Simulation summary

Q: What does PBEsol give for GaPtRhHf in I-4m2, No. 119?
A: The volume per atom is 15 Å³ per atom.

Task: estimate the MACE-MPA-0 (machine-learned potential) result for defect chalcopyrite cobalt thiogallate.
Answer: volume per atom 21 Å³ per atom

Q: What does HSE06 give for Ga3Rh2Ba in P6/mmm, No. 191?
A: The formation energy is -0.7 eV atom⁻¹.

Q: What does r²SCAN+D3(BJ) give for Ga4Te3Se in Pm?
A: The formation energy is -0.5 eV atom⁻¹.

Q: What does r²SCAN+D3(BJ) give for TaSe2 (tantalum(IV) selenide) in R-3m, No. 166 (+3% (0001) biaxial strain, out-of-plane dimension fixed)?
A: The density of states N(E) averaged over approximately EF ± 0.2 eV is 0.627 states/eV per atom, the average band velocity magnitude at EF is 4.483 10⁵ m/s, the strain energy is 19.73 meV per atom and the avg. in-plane stress (+ = tension) is 4.381 GPa.

Task: estimate the LDA result for L12 titanium trialuminide ((001) biaxial strain, ε = +0.5%).
Answer: density of states N(E) averaged over approximately EF ± 0.2 eV 0.602 states/eV per atom and average band velocity magnitude at EF 5.137 10⁵ m/s

Task: estimate the HSE06 result for GaAlLa2 in C2, No. 5.
Answer: volume per atom 29 Å³ per atom

Task: estimate the rev-vdW-DF2 result for scheelite-type lutetium vanadate (5 GPa).
Answer: calculated min. direct gap 2.479 eV
Experiment gives LuVO4 (I41/amd) at ambient pressure a band gap of 3.79 eV (normal-incidence reflectance maximum).